Calculated properties

ωB97X run on rhombohedral ZrZnF6 [R-3], +1.6% uniaxial strain along [0001] finished: calculated smallest direct gap = 14.19 eV
DFT-HSE06 run on monoclinic Zn2HgCdTe4 [Cm], +1% uniaxial strain along [100] finished: calculated smallest direct gap = 1.198 eV, energy relative to the unstrained cell = 0.616 meV/atom, uniaxial stress, positive in tension = 0.618 GPa
B1WC run on Cs2AuBr [R-3m], on the lattice of Cs2AuCl finished: calculated smallest direct gap = 3.984 eV
DFT-HSE06 run on trigonal AlSiCN [P3m1] finished: calculated smallest direct gap = 5.425 eV
DFT-HSE06 run on orthorhombic InBr [Cmcm], on the lattice of InI finished: calculated smallest direct gap = 2.518 eV; vs lab value: unstrained InBr (Cmcm): smallest direct gap 2.33 eV (2 K, polarised reflection)
DFT-HSE06 run on GaAl2BP4 [Pm] finished: calculated smallest direct gap = 1.651 eV
DFT-PBEsol run on Ca3BrCl5 [Amm2] finished: calculated smallest direct gap = 4.673 eV
DFT-PBEsol run on Ga2AlPAs2 [Imm2] finished: calculated smallest direct gap = 1.116 eV
HSE06+D3(BJ) run on MoSTe [R3m], +2% biaxial strain in the (0001) plane, other dimensions held finished: calculated smallest direct gap = 1.652 eV
DFT-HSE06 run on hexagonal ScKTe2 [P63/mmc] finished: calculated smallest direct gap = 2.283 eV, hole mass (harmonic mean over directions) = 0.344 m_e
DFT-PBEsol run on trigonal Cd2MgS3 [P-3m1] finished: calculated smallest direct gap = 1.405 eV
DFT (LDA) run on rhombohedral InCsO2 [R-3m] finished: calculated smallest direct gap = 2.033 eV
DFT-HSE06 run on Li2HgPbO4 [I-42m] finished: calculated smallest direct gap = 1.711 eV
HISS run on CdZrF6 [Fm-3m], at 16 GPa finished: calculated smallest direct gap = 9.732 eV
DFT-HSE06 run on monoclinic NbAg3S2TeSe [Cm], +1% biaxial strain in the (001) plane finished: calculated smallest direct gap = 2.542 eV
r2SCAN+D3(BJ) run on monoclinic SbSBr [C2/m], at 8 GPa finished: calculated smallest direct gap = 1.667 eV; vs lab value: SbSBr (Pnma) at ambient pressure: band gap 2.2 eV
evGW@r2SCAN run on orthorhombic Sr3AsP [Pmmn] finished: calculated smallest direct gap = 1.414 eV
GW (G0W0@PBE) run on rhombohedral ZnMgSe2 [R3m], -3.6% biaxial strain in the (0001) plane, other dimensions held finished: calculated smallest direct gap = 3.160 eV
DFT-HSE06 run on monoclinic GaInSc2N4 [P2/m] finished: calculated smallest direct gap = 3.069 eV
TM run on trigonal MgBa2H6 [P-3m1] finished: calculated smallest direct gap = 3.233 eV
DFT-HSE06 run on trigonal GaInScN3 [P3m1], +1.5% uniaxial strain along [0001] finished: calculated smallest direct gap = 2.737 eV
DFT-HSE06 run on tetragonal InAg2BS4 [I-4], +3% biaxial strain in the (001) plane finished: calculated smallest direct gap = 2.335 eV
r2SCAN+D3(BJ) run on orthorhombic Na3PS4 [Pmn21] finished: calculated smallest direct gap = 3.296 eV; vs lab value: Na3PS4 (P-421c): band gap 4.05 eV (powder, UV-vis diffuse reflectance)
SCAN0 run on rhombohedral SrGeTe2 [R-3m], on the lattice of CaGeTe2 finished: calculated smallest direct gap = 2.902 eV
DFT-HSE06 run on monoclinic PtCaBaO3 [C2/m], on the lattice of BaSrPtO3 finished: calculated smallest direct gap = 2.267 eV
DFT-HSE06 run on trigonal CdNa2STe [P3m1], +1.12% shear strain between [1-100] and [0001] finished: calculated smallest direct gap = 2.181 eV, energy relative to the unstrained cell = 0.134 meV/atom, shear stress = 0.145 GPa
B3PW91 run on tetragonal B2NP [I-42d], -1.2% biaxial strain in the (001) plane finished: calculated smallest direct gap = 3.939 eV
DFT-HSE06 run on monoclinic Cd2PbRb2Se4 [C2/m] finished: calculated smallest direct gap = 2.538 eV
GW (G0W0@PBE) run on rhombohedral TlLi2AsI6 [R-3], +1% uniaxial strain along [0001] finished: calculated smallest direct gap = 3.006 eV
DFT-r2SCAN run on tetragonal Al5P2As3 [I-4m2], -1% biaxial strain in the (110) plane finished: calculated smallest direct gap = 1.822 eV
BEEF-vdW run on cubic Fe2TiSi [Fm-3m] finished: calculated smallest direct gap = 0.441 eV; vs lab value: Fe2TiSi (full Heusler L2_1, Fm-3m): band gap 0.4 eV (film, 300 K, optical absorption)
TASK run on monoclinic ThMgBr6 [C2/m] finished: calculated smallest direct gap = 4.483 eV